Simulation summary

| formula | space group | system | method | remark | result | experiment |
|---|---|---|---|---|---|---|
| MgGeO$_{3}$ ilmenite | - | pressurized to 12 GPa | PET-OMAD-S (machine-learned potential) | - | elastic stiffness c44 107.1 GPa; ν$_{H}$ 0.288; polycrystalline longitudinal elastic wave velocity v$_{l}$ 8.501 km/s; speed of sound (shear waves, polycrystal) 4.638 km/s; Debye characteristic temperature from elastic data 734.7 K | MgGeO3 (ilmenite structure, R-3) at ambient pressure: longitudinal speed of sound = 7.97 km/s (polycrystal), transverse speed of sound = 4.21 km/s (polycrystal) |
| tetragonal BaBe$_{2}$N$_{2}$ | I4/mcm | - | LAK | - | volume 13.7 Å³/atom | - |
| CrB-type LaGa | - | - | revPBE | - | average DOS within approximately ±0.2 eV of the Fermi level 0.895 states/eV per atom; mean Fermi velocity ⟨v$_{F}$⟩ 2.323 10⁵ m/s | - |
| w-BN | P6$_{3}$mc | ε$_{biax}$ = +1.6% in the (11$\bar{2}$0) plane, all other strains zero | HSE06@PBE | - | computed band gap 6.55 eV | unstrained BN (hexagonal layered, P63/mmc): band gap = 6.08 eV (two-photon excitation spectroscopy) |
| InOF | R-3m | - | PBE | - | computed band gap 1.54 eV | - |
| YScTa2O8 | P2 | - | PBEsol | - | heat of formation -3.31 eV/atom | - |
| Pd | Fm-3m | - | PBEsol | - | bulk elastic modulus 206 GPa | bulk modulus = 181 GPa (fcc) |
| cubic AuSb$_{2}$ | Pa$\bar{3}$ | pressurized to 4 GPa | LDA | - | average DOS within approximately ±0.4 eV of the Fermi level 0.386 states/eV per atom | - |
| Hf2N2S | P-3m1 | at 12 GPa | PBEsol | doubtful | orientation-averaged phonon thermal conductivity at room temperature 21.97 W m-1 K-1; κ$_{L}$ (⊥ c, 300 K) 24.60 W m-1 K-1; isotopically pure lattice thermal conductivity κ$_{pure}$ at room temperature, averaged over x, y and z 22.33 W m-1 K-1 | - |
| cubic TaCu$_{2}$Ga | Fm$\bar{3}$m | - | LDA | without LO-TO splitting | maximum zone-center phonon frequency (no LO-TO splitting) 194 cm^-1 | - |
| AlAs | - | +0.8% uniaxial deformation along [001] | GW (G0W0 from PBE) | - | computed band gap 1.99 eV | unstrained AlAs (zinc blende, F-43m): band gap = 2.15 eV (300 K, indirect) |
| hexagonal CaIn$_{2}$ | P6$_{3}$/mmc | - | PET-MAD-S 1.6 (machine-learned potential) | - | heat of formation -0.58 eV/atom | - |
| cubic ScCuSn | F$\bar{4}$3m | - | r2SCAN | - | theoretical density 6.322 g/cm³; average nearest-neighbor distance 2.686 Å; length of lattice vector a 6.203 Å; mean bond length between the Cu site and its 8 nearest neighbours 2.686 Å | - |
| alpha-GeTe | R3m | at 3 GPa | PBEsol | without LO-TO splitting | maximum zone-center phonon frequency (no LO-TO splitting) 105 cm^-1 | GeTe (rhombohedral, R3m) at ambient pressure: highest zone-centre phonon = 122 cm⁻¹ (A1 mode, Raman) |
| cubic Li$_{4}$Cl$_{3}$F | Pm$\bar{3}$m | - | LAK | doubtful: the cell and its end members may not have kept one structure | mixing energy relative to LiCl and LiF in the Fm$\bar{3}$m structure 125.2 meV/atom | - |
| rhombohedral Al$_{2}$PN | R3m | - | r²SCAN+D4 | doubtful: it includes the strain energy of another functional's geometry | heat of formation -0.86 eV/atom | - |
| tetragonal SnSi$_{3}$ | P$\bar{4}$m2 | - | revPBE | doubtful: it includes the strain energy of another functional's geometry | mixing enthalpy (reference states: Sn and Si, both in space group Fd$\bar{3}$m) 123.1 meV/atom | - |
| zinc-blende CdSe | - | ε$_{biax}$ = +0.8% in the (001) plane | PBEsol | - | frequency of the lowest Γ-point optical mode (negative values denote imaginary frequencies) 165.2 cm^-1; orientation-averaged phonon thermal conductivity at room temperature 8.992 W m-1 K-1; κ$_{L}$ (⊥ c, 300 K) 8.905 W m-1 K-1; phonon thermal conductivity along the c-axis at room temperature 9.166 W m-1 K-1; isotopically pure lattice thermal conductivity κ$_{pure}$ at room temperature, averaged over x, y and z 9.291 W m-1 K-1 | unstrained CdSe (hexagonal, P63mc): thermal conductivity = 0.09 W/(cm K), thermal conductivity = 6.9 W/(m K) (single crystal, along c); unstrained CdSe (hexagonal, point group 6mm, P63mc): thermal conductivity = 6.2 W/(m K) (single crystal, in the basal plane, 293 K) |
| cubic BAs | F$\bar{4}$3m | ε$_{biax}$ = -1.5% in the (001) plane | GFN1-xTB (tight binding) | - | computed lowest direct band-gap energy E$_{dir}$ 3.431 eV | unstrained BAs (F-43m): smallest direct gap = 4.12 eV (298 K, ellipsometry) |
| rock-salt MgSe | - | +3% uniaxial deformation along [110] | GW (G0W0 from PBEsol) | - | computed lowest direct band-gap energy E$_{dir}$ 3.477 eV | unstrained MgSe (zincblende, F-43m): band gap = 4.0 eV |
| fluorite-type PtGa$_{2}$ | - | ε$_{biax}$ = -1% in the (110) plane | PBEsol | - | electrical resistivity at 300 K 11.1 micro-ohm cm | unstrained PtGa2 (Fm-3m): resistivity = 19.05 μΩ cm (single crystal, 293 K, four-probe) |
| orthorhombic Li$_{2}$PdO$_{2}$ | Immm | -1.5% uniaxial deformation along [010] | PBEsol | - | bulk elastic modulus 104 GPa | - |
| D022 TaNi3 | I4/mmm | - | r2SCAN | - | Debye characteristic temperature from elastic data 420.2 K | - |
| cubic LaH$_{2}$ | - | pressurized to 2.5 GPa | r2SCAN | - | electrical resistivity at 300 K 19.8 micro-ohm cm | LaH2 (Fm-3m) at ambient pressure: resistivity = 30 μΩ cm (295 K) |